Computed values

YPd2Be2 (space group P4/mmm) / PBEsol / volume per atom 14.7 Å3/atom
rocksalt CrTe / r2SCAN / volume per atom 23.6 Å3/atom; vs expt.: CrTe (P63/mmc): volume = 21.31 Å³/atom (diffraction)
RaPdH2 (space group P4/mbm) / r2SCAN / volume per atom 17.7 Å3/atom
Y3Ni2Rh2Pb13 (space group P4_232) / r2SCAN / volume per atom 24.8 Å3/atom
Yb2Pb (space group P6_3/mmc) / r2SCAN / volume per atom 29.1 Å3/atom; vs expt.: Yb2Pb (Pnma): volume = 31.09 Å³/atom (diffraction)
LaSnI5 (space group Cmcm) / r2SCAN+rVV10 / volume per atom 43.7 Å3/atom
RbCd(NO2)3 (space group R3) / r2SCAN / volume per atom 14.0 Å3/atom; vs expt.: volume = 14.11 Å³/atom (diffraction)
Cs2TiS3 (space group Cmcm) / r2SCAN / volume per atom 31.5 Å3/atom
SnGeF4 (space group C2) / rev-vdW-DF2 / volume per atom 16.9 Å3/atom
BaLa3O2 (space group R-3m) / r2SCAN / volume per atom 26.4 Å3/atom
Rb14S (space group R-3) / r2SCAN / volume per atom 86.8 Å3/atom
Zr2P3S (space group P4/nmm) / r2SCAN+rVV10 / volume per atom 16.8 Å3/atom
HgIn2Se2 (space group P-3m1) / r2SCAN+rVV10 / volume per atom 30.2 Å3/atom
half-Heusler TiFeSb / r2SCAN / volume per atom 18.0 Å3/atom
CsLiCrO4 (space group F-43m) / r2SCAN / volume per atom 19.1 Å3/atom
Re2AlSi (space group P4mm) / r2SCAN / volume per atom 13.7 Å3/atom
Lu2IrH3 (space group Immm) / r2SCAN+rVV10 / volume per atom 11.8 Å3/atom
ThRhSb (space group F-43m) / r2SCAN / volume per atom 25.1 Å3/atom
BaMgSnBi (space group I4/mmm) / r2SCAN+rVV10 / volume per atom 33.4 Å3/atom
Ti2NbP2H2 (space group R-3m) / r2SCAN / volume per atom 12.1 Å3/atom
Rb2TeO3 (space group C2/m) / r2SCAN+rVV10 / volume per atom 22.6 Å3/atom; vs expt.: volume = 22.73 Å³/atom (diffraction)
Rb2Au (space group Fm-3m) / r2SCAN / volume per atom 47.5 Å3/atom
SrZnGeSe4 (space group I222) / r2SCAN / volume per atom 27.0 Å3/atom
AlNbN2 (space group P6_3/mmc) / r2SCAN / volume per atom 9.4 Å3/atom
Cs2HfF6 (space group P-3m1) / r2SCAN+rVV10 / volume per atom 18.8 Å3/atom; vs expt.: volume = 19.65 Å³/atom (diffraction)
tetragonal zircon BiVO4 (space group I41/amd) / r2SCAN / volume per atom 14.3 Å3/atom; vs expt.: volume = 14.63 Å³/atom (diffraction)
HgPdF6 (space group R-3) / r2SCAN+rVV10 / volume per atom 13.4 Å3/atom
Li6NiCo2O6F3 (space group P-1) / r2SCAN+U / volume per atom 8.0 Å3/atom
BaCrTe2 (space group Cmcm) / r2SCAN+rVV10 / volume per atom 34.4 Å3/atom
Sn3SeS2 (space group P2_1) / HSE06 / volume per atom 26.9 Å3/atom
12R-PbI2 (space group R-3m) / r2SCAN+rVV10 / volume per atom 42.4 Å3/atom; vs expt.: volume = 41.84 Å³/atom (diffraction)
CsLi2Cl3 (space group Pbcn) / r2SCAN+rVV10 / volume per atom 25.2 Å3/atom